- Rb3NbO8 [I-42m], neutral O vacancy (5-fold site), 24-atom cell: LDA calculated maximum gap around the Fermi energy 2.663 eV, calculated energy gap between occupied and unoccupied states 2.663 eV
- HfGeO4 [Cmmm]: HSE06@PBE calculated maximum gap around the Fermi energy 3.345 eV, calculated energy gap between occupied and unoccupied states 3.345 eV
- AlGa2ScO6 [R3, #146], Al-site Hg (Hg_Al), 1 out of 4: PBE calculated maximum gap around the Fermi energy 2.511 eV, calculated energy gap between occupied and unoccupied states 0.000 eV
- BiNaF2Cl2 [P4mm, #99], Cl-site S (S_Cl) (next to 4 Bi, 4 Cl, 4 F and 1 Na), 1 out of 8: PBEsol+D3(BJ) calculated maximum gap around the Fermi energy 1.762 eV, calculated energy gap between occupied and unoccupied states 0.462 eV
- pyrochlore-type lanthanum zirconate, Zr-site Hf (Hf_Zr), 1 out of 8: PBE calculated maximum gap around the Fermi energy 3.984 eV, calculated energy gap between occupied and unoccupied states 3.984 eV
- spinel ZnGa2O4 [Fd-3m]: HSE06@PBE calculated maximum gap around the Fermi energy 4.293 eV, calculated energy gap between occupied and unoccupied states 4.293 eV
- AlGa2N3 [Cm, #8], neutral Ga vacancy (V_Ga) (site 4 of 4), 24-atom host supercell: PBE calculated maximum gap around the Fermi energy 1.592 eV, calculated energy gap between occupied and unoccupied states 0.000 eV [experiment: AlGa2N3 (alloy, P63mc): band gap 4.09 eV (film, photoluminescence peak)]
- Zn3SeTe2 [I-4m2]: HSE06@PBE calculated maximum gap around the Fermi energy 1.981 eV, calculated energy gap between occupied and unoccupied states 1.981 eV